Computed values

Q: What does PET-OMat-S (machine-learned potential) give for LaAl3C3 [P63/mmc] (at 9 GPa)?
A: The mean atomic volume is 12.8 Å³ per atom.

Task: estimate the Stillinger-Weber (force field) result for ordered HgSe0.2Te0.8 [R3m].
Answer: mean atomic volume 32.5 Å³ per atom

Task: estimate the DFT-PBE result for ordered NiAs0.5Sb0.5 [P-6m2] (+3% uniaxial strain parallel to [11-20]).
Answer: mean atomic volume 16.6 Å³ per atom

Task: estimate the DFT-PBE result for Sr2HfRuO6 [C2/m].
Answer: mean atomic volume 13.2 Å³ per atom

Q: What does PET-OMat-S (machine-learned potential) give for quartz (silicon dioxide) [P3_121]?
A: The mean atomic volume is 13.3 Å³ per atom.
In the lab, it shows a volume of 13.03 Å³/atom (diffraction).

Task: estimate the PW91 result for Rb2AuGaCl6 [Fm-3m].
Answer: mean atomic volume 27.1 Å³ per atom

Task: estimate the DFT-r2SCAN result for Pb4SSeTe2 [P3m1].
Answer: mean atomic volume 39.3 Å³ per atom

Q: What does MACE-MPA-0 (machine-learned potential) give for MgAl3 [Cmmm] (biaxially strained by +3% in the (001) plane)?
A: The mean atomic volume is 18.4 Å³ per atom.

Q: What does PBE+D3(BJ) give for Sb [P63/mmc]?
A: The mean atomic volume is 26.0 Å³ per atom.
In the lab, it shows a volume of 25.11 Å³/atom (diffraction).

Q: What does PET-MAD-S 1.6 (machine-learned potential) give for SnGe7Si4 [P3m1] (+2% biaxial strain in the (0001) plane)?
A: The mean atomic volume is 23.6 Å³ per atom.

Task: estimate the Stillinger-Weber (force field) result for ordered Cd0.25Zn0.75S0.25Se0.75 [R3m] (+1% uniaxial strain parallel to [1-100]).
Answer: mean atomic volume 23.3 Å³ per atom

Q: What does PBE+D3(BJ) give for ordered Sb2Se0.5Te2.5 [P1] (remark: doubtful: it relaxed to a cell whose proportions differ from the given one's by over 8%)?
A: The mean atomic volume is 30.6 Å³ per atom.

Task: estimate the GFN1-xTB (tight binding) result for ordered Sn0.2Si0.8C [P3m1] (biaxially strained by -0.8% in the (0001) plane).
Answer: mean atomic volume 11.5 Å³ per atom

Q: What does DFT-PBE give for Nb4AlC3 [P63/mmc]?
A: The mean atomic volume is 13.0 Å³ per atom.

Task: estimate the PET-OMAD-S (machine-learned potential) result for Ta2O5 [I4/mmm].
Answer: mean atomic volume 18.8 Å³ per atom
Experiment gives Ta2O5 (Pmmm) a volume of 12.73 Å³/atom (diffraction).

Q: What does DFT-PBE give for cesium chloride (CsCl) [Pm-3m] (biaxially strained by -4.5% in the (110) plane)?
A: The mean atomic volume is 35.0 Å³ per atom.
Experiment gives unstrained CsCl (Pm-3m) a volume of 34.84 Å³/atom (diffraction).

Task: estimate the PET-MAD-S 1.6 (machine-learned potential) result for Zr2CN [R-3m].
Answer: mean atomic volume 12.6 Å³ per atom

Task: estimate the DFT-PBEsol result for ZrSnSe4 [I-4] (biaxially strained by +1.5% in the (110) plane).
Answer: mean atomic volume 30.6 Å³ per atom

Q: What does PET-OMat-S (machine-learned potential) give for CoNi7Si3Ge [Pm] (-1.2% uniaxial strain parallel to [001])?
A: The mean atomic volume is 11.1 Å³ per atom.

Task: estimate the PBE+D3(BJ) result for bismuth trichloride (BiCl3) [P-3].
Answer: mean atomic volume 33.6 Å³ per atom
Experiment gives BiCl3 (Pna21) a volume of 27.58 Å³/atom (diffraction).

Task: estimate the DFT (LDA) result for zinc-blende gallium(III) arsenide (biaxially strained by -3% in the (001) plane).
Answer: mean atomic volume 21.3 Å³ per atom
In the lab, unstrained GaAs (F-43m) shows a volume of 22.59 Å³/atom (diffraction).

Task: estimate the GFN1-xTB (tight binding) result for WNb6 [Fmmm] (-2.4% uniaxial strain parallel to [100]).
Answer: mean atomic volume 18.4 Å³ per atom

Q: What does DFT (LDA) give for GaBAsP [R3m] (+0.75% uniaxial strain parallel to [1-100])?
A: The mean atomic volume is 16.5 Å³ per atom.

Task: estimate the SevenNet-0 (machine-learned potential) result for Sc2O2Te [I4/mmm].
Answer: mean atomic volume 16.6 Å³ per atom

Q: What does DFT-PBEsol give for BiLaO3 [R3c] (at 5 GPa)?
A: The mean atomic volume is 15.5 Å³ per atom.

Q: What does DFT-PBE give for TaTiRu2 [P4/mmm]?
A: The mean atomic volume is 15.3 Å³ per atom.

Q: What does PBE+U give for NaNi5F12 [Cmmm]?
A: The mean atomic volume is 11.7 Å³ per atom.

Task: estimate the DFT-PBEsol result for hcp copper (biaxially strained by +0.75% in the (10-10) plane).
Answer: mean atomic volume 11.5 Å³ per atom
Experimentally, unstrained Cu (Fm-3m) has a volume of 11.83 Å³/atom (diffraction).

Task: estimate the DFT-PBE result for ordered Ga0.125Al0.875N [P3m1].
Answer: mean atomic volume 10.8 Å³ per atom

Task: estimate the rVV10 result for Ga3Ge2 [R-3m].
Answer: mean atomic volume 20.3 Å³ per atom

Task: estimate the PBE+U result for AgCrMo3O8 [Cm].
Answer: mean atomic volume 12.8 Å³ per atom

Q: What does DFT-r2SCAN give for PbBi2RuO6 [Pmm2]?
A: The mean atomic volume is 16.4 Å³ per atom.